Q: What does GFN1-xTB (tight binding) give for Al3P2As (#9)?
A: The volume is 21.4 Å³ per atom.

Q: What does PBE give for A-type Pr2O3?
A: The volume is 15.3 Å³ per atom.
In the lab, Pr2O3 (P321) shows a volume of 15.40 Å³/atom (diffraction).

Task: estimate the PBE+D3(BJ) result for WMoSe4 (#164) ((0001) biaxial strain, ε = +1.5%).
Answer: volume 20.3 Å³ per atom

Q: What does PBE give for HfTi2O6 (#5)?
A: The volume is 21.5 Å³ per atom.

Q: What does PBEsol give for IrCu2Al (#160)?
A: The volume is 12.7 Å³ per atom.

Task: estimate the PET-OMAD-S (machine-learned potential) result for HfSnS4 (Cmmm) (+0.75% uniaxial strain along [100]).
Answer: volume 22.6 Å³ per atom

Task: estimate the PBE result for MnSbO3 (#15) (moments aligned ferromagnetically).
Answer: volume 12.9 Å³ per atom

Task: estimate the PBE result for Ta3WC2N2 (#8) ((100) biaxial strain, ε = +1.2%).
Answer: volume 11.2 Å³ per atom

Task: estimate the PBE result for wurtzite BP ((0001) biaxial strain, ε = +1%).
Answer: volume 12.0 Å³ per atom
Experiment gives unstrained BP (F-43m) a volume of 11.77 Å³/atom (diffraction).

Task: estimate the MACE-MPA-0 (machine-learned potential) result for InAlPAs (Pmm2) (-0.75% biaxial strain in the (001) plane).
Answer: volume 24.6 Å³ per atom

Task: estimate the PBE result for BiSbTe3 (#9).
Answer: volume 35.7 Å³ per atom

Q: What does PBEsol give for Fe3Co2Mn (P-3m1)?
A: The volume is 11.0 Å³ per atom.

Task: estimate the PBE+U result for Eu2Ni7In16 (#65).
Answer: volume 21.1 Å³ per atom

Q: What does PBEsol give for Pb2CoZnS4 (P4/mmm) (at 3 GPa)?
A: The volume is 22.7 Å³ per atom.

Q: What does PET-OMat-S+D3(BJ) (machine-learned potential) give for La2TaNbO8 (#5) ((100) biaxial strain, ε = -0.75%)?
A: The volume is 13.7 Å³ per atom.

Q: What does PET-OMAD-S (machine-learned potential) give for hexagonal close-packed Ru ((10-10) biaxial strain, ε = +3%)?
A: The volume is 13.9 Å³ per atom.
In the lab, unstrained Ru (P63/mmc) shows a volume of 13.55 Å³/atom (diffraction).

Q: What does GFN1-xTB (tight binding) give for GeSi5N8 (#82)?
A: The volume is 10.6 Å³ per atom.

Task: estimate the vdW-DF2 result for HfTi3 (#44) (-2.4% [100] uniaxial strain).
Answer: volume 19.3 Å³ per atom

Task: estimate the PBE result for tetragonal PbTiO3 (P4mm) (+1.6% uniaxial strain along [110]) (remark: doubtful: it relaxed to a cell whose proportions differ from the given one's by over 8%).
Answer: volume 14.0 Å³ per atom
As measured, unstrained PbTiO3 (P4mm) has a volume of 12.66 Å³/atom (90 K, diffraction).

Task: estimate the PBEsol result for GeSi9 (#119).
Answer: volume 20.3 Å³ per atom

Task: estimate the EAM (force field) result for Ti2CuAl (#123) (remark: doubtful: it relaxed to a cell whose proportions differ from the given one's by over 8%).
Answer: volume 16.1 Å³ per atom

Q: What does PET-OMAD-S (machine-learned potential) give for InAl2AsBi2 (#8)?
A: The volume is 30.3 Å³ per atom.

Task: estimate the PBE+D3(BJ) result for chalcopyrite ZnGeAs2 ((110) biaxial strain, ε = -0.5%).
Answer: volume 23.1 Å³ per atom
Experiment gives unstrained ZnGeAs2 (I-42d) a volume of 22.40 Å³/atom (diffraction).

Q: What does PET-MAD-S 1.6 (machine-learned potential) give for rutile SnO2 (#136) ((001) biaxial strain, ε = -1.6%)?
A: The volume is 11.8 Å³ per atom.
In the lab, unstrained SnO2 (P42/mnm) shows a volume of 11.91 Å³/atom (diffraction).